DFT (PBEsol) gives hexagonal FeNi6B3 (space group P6_3mc) a compression modulus of 247 GPa. r2SCAN meta-GGA predicts that tetragonal TiGe2N4 (space group P4_122) has a volumetric mass density of 5.77 g/cm^3, a decomposition energy ΔE_d (compound minus competing phases) of 158 meV per atom and a cohesive energy E_c of 5.03 eV per atom. r²SCAN+rVV10 predicts that monoclinic Cr6Se2S7 (space group Cc) has a compression modulus of 93 GPa. Measurements on CsGeI3 (R3m) find a volume of 42.79 Å³/atom (293 K, diffraction). r2SCAN meta-GGA gives rhombohedral CsGeI3 a volume of 44.6 Å3/atom. PET-OMat, harmonic, on a structure that the potential relaxed and DFT didn't predicts that monoclinic InTiF4 (space group C2/c) has a lowest zone-center optical phonon frequency (MLIP, imaginary shown as negative) of 34 cm⁻¹, a MLIP highest zone-center phonon frequency without the non-analytical correction of 455 cm⁻¹, a MLIP-predicted frequency of the softest cell-doubling mode (negative for an unstable mode) of 22 cm⁻¹, a largest imaginary phonon frequency from a machine-learning potential (given as negative, 0 if none) of 0 cm⁻¹, a maximum phonon frequency (machine-learning potential) of 554 cm⁻¹ and an average vibrational frequency calculated with a machine-learned force field of 213 cm⁻¹. r2SCAN meta-GGA gives monoclinic Ga2TaO3 (space group P2_1/c) a ΔE_f of -1.97 eV per atom. r²SCAN+rVV10 gives monoclinic Mg3O2(TeO3) (space group P2_1) a net spin moment of 0.00 μ_B/atom. r2SCAN meta-GGA gives monoclinic CaNiSnN2 (space group P2_1/m) a volume of 15.7 Å3/atom. r²SCAN+U predicts that tetragonal SrCu3O4 (space group P4/mmm) has an elastic shear modulus of 47 GPa and a Young modulus of 123 GPa. r2SCAN meta-GGA gives monoclinic Ti3MoN5 (space group Cm) a volumetric mass density of 5.56 g/cm^3, a cohesive energy E_c of 6.32 eV per atom and a total density of states (TDOS) at E_F of 0.20 per eV per atom. r²SCAN+rVV10 predicts that orthorhombic Ti2Te3 (space group Pbcn) has a compression modulus of 60 GPa. r2SCAN meta-GGA predicts that rhombohedral Ca3Sn3O4 (space group R-3m) has a ΔE_f of -2.10 eV per atom. r²SCAN+rVV10 predicts that monoclinic Ag2CuPO4 (space group P2_1/c) (remark: the magnetic order is undecided) has a highest magnetic moment on any atom of 0.68 Bohr magnetons, a saturation magnetisation μ_0M_s of 0.00 T, a Fermi-level spin polarization magnitude of 0.00 % and a ferromagnetic stabilization energy relative to the lowest competing magnetic order of -1 meV per magnetic atom. r2SCAN meta-GGA gives BaNb2Co2As4 (space group P-6m2) a volumetric mass density of 6.51 g/cm^3, a decomposition energy ΔE_d (compound minus competing phases) of 150 meV per atom, a cohesive energy E_c of 4.53 eV per atom and a total density of states (TDOS) at E_F of 0.45 per eV per atom. r²SCAN+U gives the (001) surface plane of orthorhombic ZnAlCrO4 (space group Imma) a surface energy σ of 1.63 J/m². r²SCAN+rVV10 predicts that trigonal ScTi2Se6 (space group P-31m) (element: Mg) has a gravimetric capacity when filled with Mg of 84 mAh/g. r²SCAN+rVV10 gives trigonal Bi4Se5 (space group P-3m1) a ΔE_f of -0.40 eV per atom. r²SCAN+U predicts that triclinic Mo4O3(PO4)2 (space group P-1) has a volume of 11.9 Å3/atom. r²SCAN+rVV10 gives monoclinic Mg3TiSe5 (space group C2/m) a volumetric mass density of 4.40 g/cm^3, a decomposition energy ΔE_d (compound minus competing phases) of 51 meV per atom and a cohesive energy E_c of 4.02 eV per atom. r2SCAN meta-GGA predicts that orthorhombic PdPt2Au (space group Cmmm) has a theoretical band gap of 0.00 eV. r2SCAN meta-GGA predicts that tetragonal MnSi2 (space group I4/mmm) has a highest magnetic moment on any atom of 1.43 Bohr magnetons, a saturation magnetisation μ_0M_s of 0.00 T, a Fermi-level spin polarization magnitude of 0.00 % and a ferromagnetic stabilization energy relative to the lowest competing magnetic order of -19 meV per magnetic atom. diffusion Monte Carlo on cohesion (with LDA's fixed nodes) predicts that Na2BaMgI6 (space group P21) has a DMC cohesive energy of 2.96 eV per atom. r²SCAN+U predicts that rhombohedral LaCu3AlTc3O12 (space group R-3) has a magnetisation μ₀M with spins free to rotate of 0.11 T and a resultant moment per magnetic site with spin orientations relaxed of 0.34 Bohr magnetons. r²SCAN+rVV10 predicts that hexagonal MnIrGe (space group P6_3/mmc) has a volumetric mass density of 12.28 g/cm^3, a decomposition energy ΔE_d (compound minus competing phases) of 67 meV per atom, a cohesive energy E_c of 5.40 eV per atom and a total density of states (TDOS) at E_F of 0.37 per eV per atom.